Calculated properties

r2SCAN meta-GGA gives hexagonal MnS in P6₃/mmc a cell volume per atom of 17 Å^3/atom. Experiment gives MnS (F-43m) a volume of 21.95 Å³/atom (diffraction). r2SCAN meta-GGA predicts that tetragonal Sr₂MnI₄F₂ in P4̄m2 has a magnetization μ_0M (r2SCAN) of 0.00 T. r2SCAN meta-GGA gives monoclinic Pb₂Ti₄O₉F₂ in C2/m a magnetic moment per atom of 0.0 μB/atom. r2SCAN meta-GGA gives LaMgFeH5 in Imm2 a cell volume per atom of 10 Å^3/atom. r²SCAN+U+rVV10 predicts that tetragonal K₄Fe₃Cl₁₂ in I4/m has a largest site-resolved magnetic moment of 3.97 μB, a net magnetization of 0.00 T and an energy of the lowest non-ferromagnetic order relative to the ferromagnetic state of -118.9 meV per magnetic atom. r²SCAN+D4 predicts that P8Se12 in P-1 has a cell volume per atom of 29 Å^3/atom. HSE06 hybrid DFT predicts that CsCu3O2 in P-3m1 has a cell volume per atom of 23 Å^3/atom. Experimentally, it has a volume of 21.65 Å³/atom (diffraction). r²SCAN linear response, Monte Carlo predicts that orthorhombic KFe₄AsTe₃ in Amm2 has a Néel temperature from linear-response theory of 656 K. r2SCAN meta-GGA gives monoclinic Na₆Mn₅S₈ in C2 (remark: the magnetic order is undecided) a magnetic moment per atom of 0.3 μB/atom. GGA-PBE predicts that Cr2AlC MAX phase in P63/mmc has a magnetic moment per atom of 0.0 μB/atom. GGA-PBE predicts that triclinic PbS₂O₃ in P1̄ has a magnetic moment per atom of 0.0 μB/atom. GGA-PBE predicts that tetragonal UPSe in P4/nmm has a cell volume per atom of 21 Å^3/atom. Experimentally, UPSe (P4/nmm) has a volume of 21.30 Å³/atom (diffraction). r2SCAN meta-GGA gives cubic Gd₃MgH₈ in Pm3̄m a mass of H₂ liberated in step 1 per unit mass of starting material of 0.40 %. HSE06 hybrid DFT predicts that rhombohedral Cs₃TeI in R3c has a calculated lowest direct bandgap of 2.16 eV. r²SCAN+rVV10 gives orthorhombic Ni(NH₃)₂Cl₂ in Imm2 a formation energy from the elements of -0.6 eV/atom. GGA-PBE gives orthorhombic U₃Si in Cmcm a magnetic moment per atom of 0.0 μB/atom.